{"formula": "CaRu2ZrO6", "sg": "No. 155", "case": "pressure: 5 GPa", "xc": "LDA", "density of states within about 0.2 eV of the Fermi energy [states/eV per atom]": 0.729, "highest spin moment of any atom [μ_B]": 0.000}
{"formula": "AlGaP2", "sg": "No. 25", "xc": "PBE", "configurational energy relative to the ordered P-4m2 structure containing 22% unlike pairs [meV per atom]": 0.625}
{"formula": "Ca6SnGeO2", "sg": "P4/mmm", "xc": "LDA", "enthalpy of formation [eV atom⁻¹]": -1.76}
{"formula": "moissanite-6H (silicon carbide)", "xc": "rVV10", "mean atomic volume [Å³ per atom]": 10.6, "expt.": "volume = 10.36 Å³/atom (6-layer polytype, diffraction)"}
{"formula": "Pb4SSe3", "sg": "Pmmm", "xc": "r2SCAN", "ρ_calc [g cm⁻³]": 7.918, "average distance from each atom to its closest neighbor [angstrom]": 3.045, "cell parameter a [angstrom]": 4.331, "b lattice parameter [angstrom]": 6.133, "c [angstrom]": 8.667, "average distance from the Pb site to its 6 nearest neighbors [angstrom]": 3.065}
{"formula": "Cs2TeCl3I3", "sg": "R3m", "xc": "LDA", "average electron effective mass [m_0]": 0.48}
{"formula": "Hf3Ta2WN6", "sg": "No. 174", "case": "+3.6% strain along the [1-100] axis, no transverse cell relaxation", "xc": "MACE-MPA-0 (machine-learned potential)", "strain energy [meV per atom]": 14.64, "uniaxial stress (tension positive) [GPa]": 10.67}
{"formula": "ZrTaC2", "sg": "No. 166", "xc": "PET-OMat-S (machine-learned potential)", "mean atomic volume [Å³ per atom]": 12.0}